DFT results

monoclinic SrCuCrS₃ (space group P2₁/m), parallel spins
functional: DFT-PBEsol
calculated energy band gap: 0.0 eV

SrO2 (space group Pnma), +0.5% biaxial strain in the (010) plane
functional: DFT-PBEsol
E(ε) − E(0): 0.274 meV/atom
⟨σ∥⟩ (tension positive): 0.664 GPa

W2CoNiAl4 (space group P4mm)
functional: DFT-PBEsol
frequency of the lowest Γ-point optical mode (negative values denote imaginary frequencies): 57.53 cm⁻¹

BN (space group P42/mnm)
functional: DFT-PBEsol
cell volume per atom: 6 Å³/atom
expt.: BN (F-43m): volume 5.91 Å³/atom (diffraction)

1T-platinum diselenide, uniaxial strain ε = +0.5% along [112̄0]
functional: r2SCAN+D3(BJ)
cell volume per atom: 21 Å³/atom
expt.: unstrained PtSe2 (P-3m1): volume 20.18 Å³/atom (diffraction)

rhombohedral CoCu₂Ti₄ (space group R3̄m)
functional: EAM (force field)
remark: doubtful: it relaxed to a cell whose proportions differ from the given one's by over 8%
bulk modulus: 106 GPa

orthorhombic La₂Ag₃Ni (space group Pmm2)
functional: vdW-DF-cx
cell volume per atom: 23 Å³/atom

RhSeBr (space group P3m1)
functional: RPA@r2SCAN
ΔEf: -0.6 eV/atom